compound, symmetry, system, functional, remark, result, experimental value
Hf3ZrS8, Amm2, -, DFT (PBEsol), -, effective mass of electrons 0.47 m₀, -
AlPd3Ti2Cl2, I-4m2, -, DFT (LDA), doubtful: it includes the strain energy of another functional's geometry, formation enthalpy -0.78 eV/atom, -
Ni2Pt2GeSi3, Pm, under biaxial strain of -0.8% in the (001) plane, optB88-vdW, -, D(E) averaged from about 0.2 eV below to about 0.2 eV above EF 0.247 states/eV per atom, -
ice VIII (H2O), I41/amd, "+1% biaxial strain in the (001) plane, other dimensions held", HSE06@PBE, -, calculated Eg 7.21 eV, "unstrained H2O (ice, P63/mmc): optical gap 7.4 eV (ultraviolet absorption edge)"
CsHgSbSe3, Cmc21, -, PBE0@PBE, -, calculated Eg 2.22 eV, CsHgSbSe3 (orthorhombic): band gap 1.65 eV
ZnHgSe2, P3m1, -, DFT (PBEsol), -, cell length a 4.143 Å; lattice parameter c 20.60 Å; calculated density 6.898 g/cm³; mean NN distance 2.509 Å; minimum first-shell coordination distance d_min of Zn 2.429 Å; maximum first-shell Zn–neighbour separation r_max 2.503 Å, -
PrN, Fm-3m, -0.5% biaxial strain in the (001) plane, DFT (PBEsol), -, calculated density 8.413 g/cm³; mean NN distance 2.475 Å; minimum first-shell coordination distance d_min of Pr 2.475 Å; maximum first-shell Pr–neighbour separation r_max 2.495 Å; εzz (z normal to the (001) plane) 0.316 %, "unstrained PrN (cubic, Fm-3m): density 7.49 g/cm³ (theoretical (fully dense) density)"
InGaN2, P3m1, -, PET-OMAD-S+D3(BJ) (machine-learned potential), -, V/N 13.2 A^3/atom, -
Cu2RbKF6, Fm-3m, -, DFT (PBE), -, D(E) averaged from about 0.2 eV below to about 0.2 eV above EF 0.359 states/eV per atom; Hill-averaged shear modulus GH 31.79 GPa; Hill-averaged Young's modulus 82.98 GPa; single-crystal elastic constant C11 107.9 GPa; single-crystal elastic constant C12 52.50 GPa; single-crystal elastic constant C44 34.85 GPa, -
Fe5Pd5B2, F-43m, -, DFT (PBE), -, cell length a 10.61 Å, -
B1 YN, -, -, DFT (r2SCAN), -, V/N 14.7 A^3/atom, volume 14.65 Å³/atom (diffraction)
Pd4CaBaAs4, I4/mmm, -, DFT (r2SCAN), -, D(E) averaged from about 0.2 eV below to about 0.2 eV above EF 0.295 states/eV per atom, -
CaPbSb4O12, P-31m, -, DFT (PBEsol), -, effective mass of electrons 0.39 m₀, -
AlGaSc3N5, R3m, with the lattice vectors of Sc3InAlN5, DFT (PBE), -, calculated Eg 0.83 eV, -
KNaMgF4, I4mm, "-3.6% biaxial strain in the (001) plane, other dimensions held", DFT (PBEsol), -, strain energy per atom 18.62 meV/atom; half-trace of the in-plane stress tensor (compression negative) -6.056 GPa, -
B2 CoAl, Pm-3m, -, DFT (PBEsol), -, V/N 11.2 A^3/atom, -
SbGaAs2, Cm, -, DFT (PBEsol), -, calculated density 5.493 g/cm³; mean NN distance 2.538 Å; cell length a 14.63 Å; length of lattice vector b 3.967 Å; lattice parameter c 11.43 Å; conventional unit-cell parameter β 111.0 °, -
NbTaS2Se2, -, "2D sheet, +1% uniaxial strain along the shortest lattice vector", DFT (PBE), -, D(E) averaged from about 0.2 eV below to about 0.2 eV above EF 0.513 states/eV per atom, -
Na2PbPBr, Cmmm, -, PW91, doubtful: it includes the strain energy of another functional's geometry, formation enthalpy -0.50 eV/atom, -
orthorhombic InS, -, under biaxial strain of -0.75% in the (001) plane, PET-MAD-S 1.6 (machine-learned potential), doubtful: it relaxed to a cell whose proportions differ from the given one's by over 8%, strain energy per atom 0.826 meV/atom; half-trace of the in-plane stress tensor (compression negative) -0.723 GPa, -
TiZrSi4, F222, -, PET-OMAD-S (machine-learned potential), -, formation enthalpy -0.63 eV/atom, -
Zn2HgMg2O5, R3m, -, DFT (PBE), -, formation enthalpy -1.64 eV/atom, -
NiSe, -, "2D sheet, +4% in-plane biaxial strain", PBE+SOC, -, work function 4.54 eV, -
CdMg3O4, Pm-3m, under biaxial strain of -2% in the (001) plane, DFT (PBEsol), -, V/N 10.4 A^3/atom, -